Computed values

When hexagonal Au₂AlPbO₄ (P6̄m2) is calculated with DFT-PBE, the volume is 14.2 Å³/atom.
We ran PET-OMat-S (machine-learned potential) on monoclinic Na₆PbWO₈ (P2) and found that its volume is 13.2 Å³/atom.
When hexagonal Be₃La₂Sb₄ (P6̄m2) is calculated with DFT-PBE, the volume is 29.7 Å³/atom.
When CuAl2-type CrSb₂ (no spin) is calculated with DFT-PBE, the volume is 19.5 Å³/atom. Experiment gives CrSb2 (Pnnm) a volume of 22.59 Å³/atom (diffraction).
When trigonal ordered InSe₀.₇₅S₀.₂₅ (P3m1) is calculated with rev-vdW-DF2, the volume is 29.4 Å³/atom.
We ran rev-vdW-DF2 on hexagonal NbWTe₄ (P6̄m2) (+1% uniaxial strain along [1-100]) and found that its volume is 26.1 Å³/atom.
When rhombohedral ordered Ga₀.₆Al₀.₄P (R3m) is calculated with DFT-PBEsol, the volume is 20.3 Å³/atom.
We ran DFT-PBE on Pt8Ge3Si5 (Pm) (-0.5% biaxial strain in the (001) plane) and found that its volume is 15.8 Å³/atom.
When orthorhombic ordered Si₀.₂₅Ge₀.₇₅O₂ (Immm) (+3% biaxial strain in the (001) plane) is calculated with DFT-PBEsol, the volume is 9.5 Å³/atom.
We ran rev-vdW-DF2 on SiGe (R-3m) and found that its volume is 17.7 Å³/atom.
We ran PBE+U on tetragonal Cs₂CuAsF₆ (P4/mmm) and found that its volume is 18.7 Å³/atom.
We ran r2SCAN+rVV10 on trigonal Al₂SSe₂ (P3m1) (at 3 GPa) and found that its volume is 19.4 Å³/atom.
When monoclinic ordered CdS₀.₇₅Se₀.₂₅ (C2/m) (-0.5% biaxial strain in the (001) plane) is calculated with DFT-PBE, the volume is 21.4 Å³/atom.
When tetragonal AuSn₂ (I4/mmm) (-3.6% biaxial strain in the (001) plane) is calculated with PET-MAD-S 1.6 (machine-learned potential), the volume is 22.9 Å³/atom. In experiments on unstrained AuSn2 (Pbca), the volume is 23.72 Å³/atom (diffraction).
We ran GFN1-xTB (tight binding) on tetragonal ordered Al₀.₅Ga₀.₅P (P4̄m2) and found that its volume is 21.9 Å³/atom.
We ran DFT-PBEsol on cubic CuRuCoNi (F4̄3m) and found that its volume is 11.7 Å³/atom.